{"compound": "Pb5C3Ge2", "space_group": "P3m1, no. 156", "system": "under 1 GPa", "method": "DFT (PBEsol)", "near-Fermi-level density of states (DOS, window half-width ≈ 0.2 eV) [states/eV per atom]": 0.282}
{"compound": "TiSnS4", "space_group": "P3m1", "method": "PBE+D3(BJ)", "unit-cell parameter a [Å]": 3.529, "length of lattice vector c [Å]": 11.48, "density [g/cm3]": 3.954, "average nearest-neighbor distance ⟨dNN⟩ [Å]": 2.496}
{"compound": "WMoSeS2Te", "system": "2D sheet, uniaxial Δa/a0 = +1.6% at fixed transverse dimensions, with a the shortest lattice vector", "method": "DFT (PBE)", "remark": "doubtful", "electron affinity (EA) [eV]": 4.39}
{"compound": "LiAlSe2", "space_group": "R3m", "method": "DFT (PBEsol)", "unit-cell parameter a [Å]": 3.963, "length of lattice vector c [Å]": 20.06, "density [g/cm3]": 3.502, "average nearest-neighbor distance ⟨dNN⟩ [Å]": 2.358}
{"compound": "zinc telluride", "space_group": "F-43m, no. 216", "system": "under biaxial strain of -1% in the (001) plane", "method": "DFT (PBE)", "density [g/cm3]": 5.490, "average nearest-neighbor distance ⟨dNN⟩ [Å]": 2.667, "minimum distance from Zn to its nearest neighbors [Å]": 2.667, "longest Zn–neighbour distance in the first coordination sphere [Å]": 2.667, "strain along the (001) plane normal [%]": 1.080, "experiment": "unstrained ZnTe (F-43m): density 5.7 g/cm³ (300 K)"}
{"compound": "K2Ag2SeTe", "space_group": "P4mm", "system": "+2.4% uniaxial strain along [001], other dimensions held", "method": "DFT (PBEsol)", "calculated direct gap Eg,dir [eV]": 0.432}
{"compound": "Cu3S2Se", "space_group": "P-6m2, no. 187", "system": "+2.4% strain applied along the [0001] axis", "method": "DFT (PBEsol)", "remark": "doubtful", "average lateral strain [%]": -0.294}
{"compound": "zircon-type thorium orthogermanate", "system": "-2% strain applied along the [100] axis", "method": "DFT (PBEsol)", "total (electronic + ionic) dielectric constant": 14.1}
{"compound": "hcp gold", "system": "+1.8% shear, axes [1-100] and [0001]", "method": "MACE-MPA-0 (machine-learned potential)", "remark": "without LO-TO splitting", "ω_max(Γ) [cm⁻¹]": 129}
{"compound": "K2TaCl6", "space_group": "Fm-3m", "system": "+3% uniaxial strain along [110]", "method": "DFT (PBEsol)", "near-Fermi-level density of states (DOS, window half-width ≈ 0.2 eV) [states/eV per atom]": 0.790, "ΔE vs. the undeformed cell [meV per atom]": 0.939, "uniaxial normal stress (compression negative) [GPa]": 0.549}
{"compound": "ZrSi3O8", "space_group": "C222, no. 21", "method": "DFT (PBEsol)", "E_form [eV atom⁻¹]": -2.73}
{"compound": "spinel tritin tetranitride", "space_group": "Fd-3m, no. 227", "system": "under 12 GPa", "method": "DFT (r2SCAN)", "unit-cell parameter a [Å]": 8.879, "density [g/cm3]": 7.823, "average nearest-neighbor distance ⟨dNN⟩ [Å]": 2.080, "minimum distance from N to its nearest neighbors [Å]": 2.053, "longest N–neighbour distance in the first coordination sphere [Å]": 2.147, "relative volume variation [%]": -5.447, "experiment": "Sn3N4 (Fd-3m) at ambient pressure: a = 9.037 Å (powder, neutron diffraction); Sn3N4 (γ, spinel, Fd-3m) at ambient pressure: density 7.42 g/cm³"}